First-principles data

crystal & symmetry & case & theory & remark & result & experimental value \\
\hline
TaGe2 & P6222 & (0001) surface, 4.5 Å film & PBEsol & - & mean density of states in a window of roughly ±0.2 eV centred on EF 0.583 states/eV per atom & - \\
CaAu2O4 & I41/a & - & PBEsol & - & V/N 13 A^3/atom & volume 12.86 Å³/atom (diffraction) \\
(001) rock-salt LuS surface & Fm-3m & 13.3 Å thick & r²SCAN+D3(BJ)+SOC & - & work function φ 2.3 eV & - \\
NbCo2Ni & P4/mmm & Zr substituting for Nb, 12.5% Zr & PBEsol & - & unit cell dimension a 3.649 Å; c lattice constant 3.524 Å; ⟨d⟩ from the doped site to its 12 NNs 2.588 Å; relative variation of the volume per atom 0.823 % & - \\
Al4SbAs3 & P-43m & - & r2SCAN & - & mh* (harmonic average over directions) 0.234 mₑ; G_VRH 41.27 GPa; Young's modulus (Voigt–Reuss–Hill average) 103.5 GPa; Γ-point frequency of the computational cell's topmost phonon branch 393.6 cm^-1; energy of mixing ΔE_mix (reference states: AlAs and AlSb, both in space group F-43m) 32.60 meV atom⁻¹; Poisson's ratio from the Hill-averaged bulk and shear moduli 0.253 & - \\
Al6Sb5As & Pm & neutral As-on-Al antisite (site 2 of 6), 24-atom cell, from the pure elements & PET-OMat-S (machine-learned potential) & - & formation energy E_f 1.2 eV & - \\
(11-20) ordered Sn1.5Ge0.5C surface & P3m1 & 5.6 Å thick & LDA & - & work function φ 4.7 eV & - \\
(110) Ni2AuBi surface & Fm-3m & 4.4 Å thick & PBE & - & surface energy σ 0.8 J m-2 & - \\
laitakarite (Bi4Se3) & R-3m & Sn substituting for Bi (next to 6 Se), 1 in 16 & LDA & - & theoretical highest occupied to lowest unoccupied eigenvalue gap 0.000 eV & - \\
MoTe4Br & P-1 & - & r2SCAN & - & electron effective mass 0.44 mₑ & - \\
ordered Hf0.25Ti0.75N & R-3m & - & PBEsol & - & mean density of states in a window of roughly ±0.4 eV centred on EF 0.379 states/eV per atom & - \\
ordered NiGe0.5Si0.5 & Pmc2_1 & - & PBE & - & V/N 13 A^3/atom & - \\
ordered Ga0.875Al0.125Sb0.25P0.125As0.625 & Pm & - & r2SCAN & doubtful: it includes the strain energy of another functional's geometry & ΔEf -0.4 eV per atom & - \\
NbWSe4 & Cm & two-dimensional (2D) nanosheet, 2 monolayers & LDA & - & mean density of states in a window of roughly ±0.2 eV centred on EF 0.530 states/eV per atom & - \\
(100) α-cristobalite SiO2 surface & P4_12_12 & 10.2 Å thick & HSE06 & - & VBM depth below vacuum 8.3 eV & SiO2 (amorphous): ionisation energy 9.4 eV \\
Cd2SnO4 & - & (010)-cut slab, around 10 Å in thickness & PBEsol & - & unit cell dimension a 3.195 Å; b-axis length 5.565 Å; average nearest-neighbor distance ⟨dNN⟩ 2.095 Å & - \\
ordered Zr0.75Ti0.25O2 & I-42m & Vac_O^0 (4-fold site), relative to the pure elements, supercell of 24 atoms & SevenNet-0 (machine-learned potential) & - & formation energy E_f 5.5 eV & - \\
TaMoS2Se2 & P-6m2 & Vac_Mo^0, supercell of 24 atoms & r²SCAN+D3(BJ) & - & mean outward relaxation of the nearest neighbours around the defect -0.004 Å; largest displacement of a host atom 0.051 Å & - \\
YCI & - & two-dimensional (2D) nanosheet & RPBE & - & work function φ 4.3 eV & - \\
ScGa3O6 & P1 & - & r2SCAN & - & V/N 11 A^3/atom & - \\
ordered Sc0.5In0.5N & R-3m & Vac_Sc^0, in-plane biaxial strain of +2%, (0001) orientation (pseudocubic {111}), 28-atom simulation cell & PBE & doubtful: the moment doesn't fit the electron count, so bands are partly filled on this k-mesh & total magnetic moment per cell 0.846 μB; maximum local spin moment 0.071 μB & - \\
scheelite SrWO4 & - & - & HSE06@PBE & - & theoretical largest spacing between adjacent energy levels near the Fermi level 6.348 eV; theoretical highest occupied to lowest unoccupied eigenvalue gap 6.348 eV & - \\
ordered In0.5Ga0.5S & P6_3mc & two-dimensional (2D) nanosheet, 3 monolayers & r²SCAN+D3(BJ) & - & theoretical energy gap 1.4 eV & - \\
Ti3Ag & P63/mmc & neutral Ti interstitial, 24-atom cell, Ag-rich & LDA & doubtful: it includes the strain energy of another functional's geometry & formation energy E_f 0.0 eV & - \\
ordered KO3Br0.5Cl0.5 & R3m & Se_Cl, substitution level 1/4 & PET-OMat-S (machine-learned potential) & doubtful: it relaxed to a cell whose proportions differ from the given one's by over 8% & ΔE_sub -1.5 eV & - \\
Zr5Te4 & I4/m & (110) surface, 22.8 Å film & PBEsol & - & theoretical energy gap 0.0 eV & - \\
(010) ordered Co2Hf0.5Zr0.5Si2 surface & C2/m & 3.7 Å thick & r²SCAN+rVV10 & - & work function φ 4.8 eV & - \\
HfO2 & - & (001)-cut slab, roughly 10 Å in thickness, outermost O sites occupied by Se & PBEsol & - & VBM depth below vacuum 6.6 eV & - \\
(100) MnCoF4 surface & Cmmm & 6.7 Å thick & PBEsol & not the ground state & average nearest-neighbor distance ⟨dNN⟩ 1.998 Å; slab thickness d between the centres of the outermost atoms 6.034 Å; minimum interatomic distance 1.970 Å & - \\
ThHg2 & - & (11-20)-cut slab, roughly 7 Å in thickness, outermost Hg sites occupied by Zn & PBEsol & - & mean density of states in a window of roughly ±0.2 eV centred on EF 1.067 states/eV per atom & - \\
β-GaS & - & two-dimensional (2D) nanosheet, 2 monolayers & r²SCAN+D4 & - & theoretical energy gap 2.4 eV & GaS (2H hexagonal, P63/mmc): band gap 2.7 eV (few layers, 5 layers, spectroscopic imaging ellipsometry) \\
TiTaAl6 & P4/mmm & Vac_Al^0 (next to 8 Al and 4 Ti), supercell of 32 atoms & r2SCAN & - & mean outward relaxation of the nearest neighbours around the defect -0.005 Å; largest displacement of a host atom 0.035 Å & - \\